First-principles data

| Compound | Symmetry | Case | lab value | Method | Result |
|---|---|---|---|---|---|
| trigonal PbZnNCl | P3m1, No. 156 | under biaxial strain of +3% in the (0001) plane, other dimensions fixed | - | rev-vdW-DF2 | calculated energy gap 1.29 eV |
| Ge3CO8 | Cmmm | - | - | GGA-PBEsol | m_e* 0.24 m₀ |
| orthorhombic CaSrHf₂O₆ | Pmm2, No. 25 | - | - | GGA-PBE | V/N 14.3 Å³/atom |
| tetragonal Sr₂ZrSnO₆ | P4/mmm, No. 123 | - | - | AM05 | V/N 13.9 Å³/atom |
| cubic CdTe | - | at p = 2 GPa | CdTe (cubic, F-43m) at ambient pressure: band gap 1.45 eV | HSE06@PBE | calculated energy gap 1.60 eV |
| monoclinic In₃Al₃P₄As₂ | Cm, No. 8 | +1.6% (010) biaxial strain | - | PBEsol+D3 | hole eff. mass (directional harmonic avg.) 0.232 m₀ |
| GeSiCSn | Pmm2 | at 4 GPa | - | GGA-PBE | cell length a 3.225 angstrom; b 3.956 angstrom; unit-cell parameter c 5.541 angstrom; volumetric mass density 5.435 g cm⁻³; nearest-neighbor distance averaged over all atoms 2.106 angstrom; shortest bond length from Ge to its first coordination sphere 2.383 angstrom |
| Co3Pd3Sb2 | P4mm | - | - | PET-OMat-S (machine-learned potential) | arithmetic mean of the Voigt and Reuss shear moduli 49.32 GPa; E_VRH 132.1 GPa; second-order elastic constant C11 178.8 GPa; second-order elastic constant C12 108.9 GPa; second-order elastic constant C13 112.4 GPa; second-order elastic constant C33 211.1 GPa |
| monoclinic LiPS₃ | C2/m, No. 12 | - | volume 20.67 Å³/atom (diffraction) | SevenNet-l3i5+D3(BJ) (machine-learned potential) | V/N 19.5 Å³/atom |
| tetragonal CuNiSn | I4/mmm, No. 139 | - | - | WC+SOC | mean density of states in a window of roughly ±0.2 eV centred on E_F 0.439 states/eV per atom |
| ferroelectric LiNbO3 | R3c | -3% biaxial strain in the (0001) plane | - | PET-MAD-S 1.6 (machine-learned potential) | strain energy E_s 13.01 meV per atom; average in-plane stress (σ_xx + σ_yy)/2 (tensile > 0) -7.043 GPa |
| monoclinic AgInCl₄ | C2/m, No. 12 | - | - | PET-OMAD-S+D3(BJ) (machine-learned potential) | enthalpy of formation -0.95 eV per atom |